With r²SCAN+U, we obtain for F6MnV2 [#136] a volume of 12.7 Å³/atom.

In experiments on MoN (P63mc), the volume is 10.01 Å³/atom (diffraction). Calculations on molybdenum mononitride [#194] with r²SCAN yield a volume of 10.0 Å³/atom.

With r²SCAN, we obtain for BaPbHf2(BO3)4 [R-3c] a volume of 12.7 Å³/atom.

Calculations on Cl2Hg2In4O2S4Se [#1] with r²SCAN+rVV10 yield a volume of 23.9 Å³/atom.

Calculations on RhSm2Sr5 [#166] with r²SCAN yield a volume of 45.9 Å³/atom.

Calculations on Al3CuGeNi [#160] with r²SCAN yield a volume of 15.3 Å³/atom.

With r²SCAN+rVV10, we obtain for ordered Mg0.5Zn0.5SiP2 [#5] a volume of 19.8 Å³/atom.

As measured, Ag2ZnSiO4 (Pc) has a volume of 12.98 Å³/atom (diffraction). With r²SCAN, we obtain for Ag2ZnSiO4 [I-4] a volume of 12.9 Å³/atom.

With r²SCAN+U, we obtain for CaCuO6Pt2 [#71] a volume of 11.1 Å³/atom.

Calculations on GeO9P2Si [#1] with r²SCAN yield a volume of 13.3 Å³/atom.

With r²SCAN, we obtain for Zr2NbBeB5 [P3m1] a volume of 10.2 Å³/atom.

Calculations on B2La5N5Ni2 [#139] with r²SCAN yield a volume of 15.4 Å³/atom.